Simulation summary

We ran PBEsol on a (11-20) film of YB2 (about 12 Å thick, with Lu for the outermost Y) and found that its work function Φ is 3.36 eV.
When the (001) surface of B20 NiSi (P213) (8.9 Å film) is calculated with PBEsol, the work function Φ is 4.80 eV. As measured, NiSi (Pnma) has a work function of 4.84 eV.
We ran PBE on a MnP-type MoAs(110) slab (d_slab = 8.9 Å) and found that its work function Φ is 4.52 eV.
When a GaP(0001) slab (R-3m, #166) (d_slab = 12.6 Å) is calculated with LDA, the work function Φ is 4.69 eV. Experimentally, GaP (F-43m) has a work function of 4.7 eV.
When a Ga2AlSb3(11-20) slab (P3m1, #156) (d_slab = 6.5 Å) is calculated with PBE, the work function Φ is 4.66 eV.
When the (100) surface of ThCu2Si2 (I4/mmm) (6.1 Å film) is calculated with r²SCAN, the work function Φ is 4.23 eV.
When a CoNiSi(100) slab (Pnma, #62) (d_slab = 9.8 Å) is calculated with PBEsol, the work function Φ is 4.44 eV.
We ran LDA on a ZrTiSi2(010) slab (Pmc21, #26) (d_slab = 5.1 Å) and found that its work function Φ is 3.82 eV.
When a MoO2(001) slab (Fd-3m, #227) (d_slab = 6.1 Å) is calculated with LDA+U, the work function Φ is 5.34 eV. In the lab, MoO2 (P21/c) shows a work function of 5.9 eV (photoemission spectroscopy).
When a 2D sheet of Hf2As2BrI (Pmm2, #25) (2L) is calculated with LDA (remark: doubtful), the work function Φ is 5.34 eV.
We ran RPBE on a Ga2Te3(11-20) slab (R-3m, #166) (d_slab = 6.1 Å) and found that its work function Φ is 4.60 eV.
When a Ni3In2Bi2(110) slab (C2/m, #12) (d_slab = 8.0 Å) is calculated with PBE, the work function Φ is 4.18 eV.
When a CsCl-type LiAg(110) slab (d_slab = 11.2 Å) is calculated with revPBE, the work function Φ is 3.17 eV.
We ran WC on an In(10-11) slab (R-3m, #166) (d_slab = 8.6 Å) and found that its work function Φ is 3.95 eV. Experimentally, In (phase not stated) has a work function of 4.12 eV (polycrystal or average over low-index faces).
We ran PBEsol on a Co2B(101) slab (I4/mcm, #140) (d_slab = 4.8 Å) and found that its work function Φ is 4.89 eV.
We ran r²SCAN on a Nb4V2C3(110) slab (C2/m, #12) (d_slab = 9.0 Å) and found that its work function Φ is 3.10 eV.
We ran r²SCAN on a FeCoNi2(110) slab (Pmm2, #25) (d_slab = 6.1 Å) and found that its work function Φ is 4.96 eV.
When the (100) surface of rutile VO2 (P42/mnm) (9.1 Å film) is calculated with LDA, the work function Φ is 6.00 eV. In the lab, VO2 (P21/c) shows a work function of 4.81 eV.
We ran PBE on a Ni3Sn4(110) slab (C2/m, #12) (d_slab = 7.7 Å) and found that its work function Φ is 4.43 eV.
We ran LDA on a SrMgScCd(110) slab (P4mm, #99) (d_slab = 7.8 Å) and found that its work function Φ is 3.29 eV.
We ran PBE on a SnGe4C(11-20) slab (P3m1, #156) (d_slab = 5.8 Å) and found that its work function Φ is 4.08 eV.
When a 2D sheet of MoSeTe (R3m, #160) (4L) is calculated with optB86b-vdW (remark: doubtful), the work function Φ is 5.59 eV.
When a RuNiSi4(101) slab (P4/mmm, #123) (d_slab = 6.4 Å) is calculated with PBE, the work function Φ is 5.02 eV.
When a RbNiFeAs2(100) slab (I-4m2, #119) (d_slab = 7.6 Å) is calculated with PBE (remark: doubtful), the work function Φ is 3.64 eV.
We ran PBE on a MgMnGe(100) slab (P4/nmm, #129) (d_slab = 3.9 Å) and found that its work function Φ is 4.01 eV.
We ran PBE on a (10-10) slab of PtTe2 (film thickness ~14 Å) and found that its work function Φ is 4.86 eV.
We ran LDA on a 2D sheet of Fe2AsI (P4mm, #99) (2L) (remark: doubtful) and found that its work function Φ is 5.28 eV.
When a B19′ NiTi(010) slab (d_slab = 9.9 Å) is calculated with PBEsol, the work function Φ is 4.35 eV.
We ran PBE on the (100) surface of Ca2CuO2Cl2 (I4/mmm) (9.6 Å film) and found that its work function Φ is 4.45 eV.
We ran PBE on a Te(0001) slab (P3121, #152) (d_slab = 10.0 Å) and found that its work function Φ is 4.50 eV. Experimentally, Te (P3121) has a work function of 4.95 eV.
We ran PBE on the (001) surface of Fe4B3 (C2/c) (11.2 Å film) and found that its work function Φ is 4.49 eV.
We ran r²SCAN on the (10-10) surface of ScAgGe (P-62m) (15.7 Å film) and found that its work function Φ is 4.16 eV.